Calculated properties

With PBEsol, we obtain for Hf<sub>5</sub>OsGe<sub>3</sub> [P6<sub>3</sub>/mcm] a shear modulus of 60 GPa and a modulus of elasticity in tension of 158 GPa. Calculations on V5Si3 [I4/mcm] with r2SCAN yield a shear modulus of 130 GPa and a modulus of elasticity in tension of 323 GPa. As measured, it has a shear modulus of 101 GPa and a Young's modulus of 257 GPa (D8m). Calculations on CsGeBi [Pnma] with r2SCAN yield a net spin moment of 0.00 μB/atom. With HSE06, we obtain for Zn<sub>4</sub>Ga<sub>5</sub>Al<sub>3</sub>O<sub>16</sub> [Pmma] a calculated E<sub>g</sub> of 4.72 eV. With r2SCAN, we obtain for CaSc4B4ON2 [P3m1] a mass density of 3.83 g cm⁻³, a decomposition energy (negative if stable) of 63 meV per atom, a cohesive energy (E<sub>coh</sub>) of 6.27 eV per atom and a DOS(E<sub>F</sub>) of 0.13 per eV per atom. With Boltzmann transport at a constant relaxation time (r2SCAN's bands fitted to HSE06's, with spin-orbit coupling), we obtain for Ag2MgGeTe4 [I-42m] (temperature: 900, bands: hse06, doping: 19) a Seebeck coefficient at 900 K and an electron concentration of 10¹⁹ cm⁻³ in the constant relaxation time approximation of -334 uV/K, a conductivity mass of electrons (n = 10¹⁹ cm⁻³, T = 900 K) of 0.38 m_e, an n-type complexity factor N<sub>v</sub>*K* at 900 K and n = 10¹⁹ cm⁻³ of 1.3, a (S²σ)_max for electron doping (CRTA, τ = 10 fs, T = 900 K) of 24.3 μW/(cm K²), a best-axis power factor S²σ at optimal electron doping at 900 K for a relaxation time of 10 fs of 34.6 μW/(cm K²) and an n-type power factor anisotropy at 900 K (best-axis peak over worst-axis value at the same doping) of 6.4. With r2SCAN, we obtain for the (100) surface of Ru3RhSi4 [Im-3m] a work function φ of 4.64 eV. Calculations on Na<sub>6</sub>Cu<sub>3</sub>ZrTi<sub>2</sub>O<sub>12</sub> [C2/m] with r2SCAN yield a max. atomic moment of 0.65 μ_B, a magnetization of 0.00 T and an energy of the lowest non-ferromagnetic order relative to the ferromagnetic state of -2 meV per magnetic atom. With r2SCAN, we obtain for ScMgPt [Cmcm] an enthalpy of formation of -0.94 eV per atom. Calculations on Sc<sub>3</sub>B<sub>4</sub>O [Imm2] with r2SCAN yield a net spin moment of 0.00 μB/atom. With r2SCAN, intrinsic part, bands filled at 300 K, we obtain for HfTaSi [Fmmm] a spin Hall conductivity (r2SCAN) of -642 ħ/e S/cm and a r²SCAN intrinsic SHC for a spin current polarized along its flow direction of 147 ħ/e S/cm. With r2SCAN, we obtain for MgSi<sub>3</sub>P<sub>2</sub> [I-4m2] an average volume per atom of 20.7 A^3/atom. With Boltzmann equation in PET-MAD, on a structure that the potential relaxed and DFT didn't, we obtain for YScB<sub>2</sub>O<sub>6</sub> [R-3] (temperature: 300) a MLIP-BTE fraction of phonon thermal conductivity arising from intermode tunneling at 300 K of 5.11 %, a relative contribution of four-phonon processes to the scattering of heat-carrying modes at 300 K, from the Boltzmann transport equation with a machine-learned potential of 6.1 %, a κ-weighted median phonon MFP (MLIP, BTE, 300 K) of 29.8 nm, a κ<sub>lat</sub> (a axis, 300 K, MLIP-BTE) of 7.86 W m⁻¹ K⁻¹, a b-axis lattice thermal conductivity at 300 K (machine-learned interatomic potential, phonon BTE) of 7.86 W m⁻¹ K⁻¹ and a lattice thermal conductivity along [001] at 300 K obtained by solving the BTE with MLIP force constants of 8.61 W m⁻¹ K⁻¹. With r2SCAN+rVV10, we obtain for GaAs<sub>3</sub> [R3m] an enthalpy of formation of -0.03 eV per atom. Calculations on scheelite-type sodium perrhenate (gap: HSE06, wavelength: 470, thickness: 500) with an independent-particle absorption spectrum (r2SCAN, shifted to HSE06's gap) yield a calculated optical absorption edge minus bandgap of 0.27 eV, a refractive index at 470 nm of 2.00 and a Δn(470 nm) of 0.006. With r2SCAN, we obtain for Ca<sub>6</sub>Ti<sub>3</sub>Ta<sub>5</sub>N<sub>14</sub> [R-3m] an average volume per atom of 11.6 A^3/atom. With Boltzmann equation in PET-MAD, on a structure that the potential relaxed and DFT didn't, we obtain for MgGa<sub>2</sub>GeP<sub>4</sub> [I-42m] (temperature: 300) a Tr(κ<sub>L</sub>)/3 at 300 K (BTE, ML interatomic potential) of 30.39 W m⁻¹ K⁻¹, a lattice contribution to the thermal conductivity at 300 K, maximum over all directions (Boltzmann transport, machine-learnt potential) of 30.69 W m⁻¹ K⁻¹, a κ<sub>L</sub> along the lowest-κ direction at 300 K (MLIP, BTE) of 29.79 W m⁻¹ K⁻¹, a MLIP-based Boltzmann-transport lattice thermal conductivity anisotropy (highest/lowest direction) at 300 K of 1.03, a κ<sub>L</sub>,avg (300 K, isotopically pure, BTE, MLIP) of 31.75 W m⁻¹ K⁻¹ and a mode-averaged relative phonon linewidth ⟨Γ/ω⟩ (MLFF + BTE, 300 K) of 0.77 %. With r2SCAN+D4, we obtain for HfO(SeO<sub>3</sub>) [Pnma] a bulk modulus K of 71 GPa. With r2SCAN, we obtain for Zr<sub>4</sub>O<sub>5</sub>N<sub>2</sub> [C2/c] a mass density of 5.95 g cm⁻³ and a cohesive energy (E<sub>coh</sub>) of 7.30 eV per atom. Calculations on barium cerate (BaCeO<sub>3</sub>) [R-3] with HSE06 yield a calculated E<sub>g</sub> of 4.17 eV. As measured, BaCeO3 (Pnma) has an optical gap of 4.1 eV (at an unstated temperature, by optical absorption spectroscopy). With r2SCAN, we obtain for CsNiCuP2 [P4/nmm] a mass density of 4.88 g cm⁻³, a decomposition energy (negative if stable) of 85 meV per atom, a cohesive energy (E<sub>coh</sub>) of 3.60 eV per atom and a DOS(E<sub>F</sub>) of 0.56 per eV per atom. Calculations on CdGa<sub>2</sub>SnP<sub>4</sub> [I-42m] (temperature: 300) with Boltzmann equation in PET-MAD, on a structure that the potential relaxed and DFT didn't yield a Tr(κ<sub>L</sub>)/3 at 300 K (BTE, ML interatomic potential) of 23.27 W m⁻¹ K⁻¹, a lattice contribution to the thermal conductivity at 300 K, maximum over all directions (Boltzmann transport, machine-learnt potential) of 24.49 W m⁻¹ K⁻¹, a κ<sub>L</sub> along the lowest-κ direction at 300 K (MLIP, BTE) of 20.82 W m⁻¹ K⁻¹, a MLIP-based Boltzmann-transport lattice thermal conductivity anisotropy (highest/lowest direction) at 300 K of 1.18, a κ<sub>L</sub>,avg (300 K, isotopically pure, BTE, MLIP) of 25.23 W m⁻¹ K⁻¹ and a mode-averaged relative phonon linewidth ⟨Γ/ω⟩ (MLFF + BTE, 300 K) of 0.40 %. With r2SCAN, we obtain for CaAl<sub>3</sub> [P6<sub>3</sub>/mmc] an average volume per atom of 20.3 A^3/atom. With r2SCAN, intrinsic part, bands filled at 300 K, we obtain for AgTe<sub>5</sub> [Cmcm] a spin Hall conductivity (r2SCAN) of -251 ħ/e S/cm and a r²SCAN intrinsic SHC for a spin current polarized along its flow direction of 347 ħ/e S/cm. Calculations on Mo<sub>2</sub>Ge<sub>3</sub>Te [Cm] with HSE06 yield a net spin moment of 0.00 μB/atom. Calculations on ThPtSb<sub>3</sub> [Pbcm] with r2SCAN yield an enthalpy of formation of -0.72 eV per atom. With r2SCAN+U, we obtain for the (001) facet of TiNb<sub>2</sub>V<sub>2</sub>O<sub>6</sub> [Cmcm] an E<sub>surf</sub> of 1.80 J m-2. With r2SCAN, we obtain for half-Heusler ZrNiGe an enthalpy of formation of -0.85 eV per atom. With r2SCAN, we obtain for Mn<sub>3</sub>Pt [P6<sub>3</sub>/mmc] a metric chroma (C*) of 1, a color coordinate L* of 78, a red–green coordinate a* of 1, a b* of -1, a minimum plasma energy over polarizations of 2.95 eV and an intermediate-to-maximum principal plasma frequency ratio of 0.73. Calculations on La4Nb4W5O27 [P4/mmm] with r2SCAN yield an enthalpy of formation of -2.84 eV per atom. With strained cells' levels (r2SCAN, without spin-orbit coupling), we obtain for Si<sub>2</sub>TeS [P1] (temperature: 900, bands: hse06, carriers: holes, doping: 19) a DP constant for holes of 2.5 eV. With r2SCAN+rVV10, we obtain for SbSiSe<sub>3</sub> [R-3] a bulk modulus K of 29 GPa.